| Compound | Space group | Case | observed | Functional | Computed energy band gap [eV] |
|---|---|---|---|---|---|
| orthorhombic Cd<sub>3</sub>Se<sub>2</sub>Te | Imm2 | - | - | HSE06@PBE | 1.1 |
| rhombohedral Al<sub>7</sub>As<sub>4</sub>Sb<sub>3</sub> | R3m | +1% biaxial strain in (0001), no Poisson relaxation | Al7As4Sb3 (alloy, F-43m): band gap 1.64 eV (film, photocurrent spectrum) | PBE | 0.4 |
| Ca7La | P-6m2 | -3% biaxial strain in the (0001) plane | - | r2SCAN | 0.0 |
| wurtzite AlSb | P63mc | -0.5% biaxial strain in the (0001) plane | unstrained AlSb (F-43m): band gap 1.58 eV (indirect) | RPBE | 1.1 |
| Ru2GeSi | P21 | - | RuSi0.5Ge0.5 (alloy, P213): band gap 0.2 eV (electrical transport) | HSE03 | 0.5 |
| double perovskite CuO<sub>6</sub>Sr<sub>2</sub>W | - | - | - | WC | 0.0 |
| tetragonal chromium tantalum nitride (CrTaN<sub>2</sub>) | P4/mmm | FM spin arrangement | - | PBEsol | 0.0 |
| rhombohedral GeSeSr<sub>4</sub>Te<sub>4</sub> | R3m | - | - | PW91 | 1.1 |
| orthorhombic Mg<sub>3</sub>SeTe<sub>2</sub> | Imm2 | (010) biaxial strain, ε = +2.25% | - | PBEsol | 2.0 |
| monoclinic NaS<sub>4</sub>Sb<sub>2</sub>Tl | C2/m | - | - | PBE0@PBE | 1.3 |
| defect chalcopyrite Ga<sub>2</sub>S<sub>4</sub>Zn | - | +1% [100] uniaxial strain | - | LDA | 2.2 |
| trigonal intermetallic LiAgSn<sub>2</sub> | P-3m1 | external pressure of 0.5 GPa | - | PBE | 0.0 |
| Fe2Mo | P63/mmc | - | - | LAK | 0.0 |
| trigonal ordered GaSe<sub>0.875</sub>S<sub>0.125</sub> | P3m1 | - | - | PBEsol+D3(BJ) | 0.7 |
| cubic Ca<sub>2</sub>O<sub>6</sub>PSb | Fm-3m | - | - | PBEsol | 1.9 |
| trigonal ordered WS<sub>1.5</sub>Se<sub>0.5</sub> | P3m1 | +1% [11-20] uniaxial strain | - | LDA | 0.8 |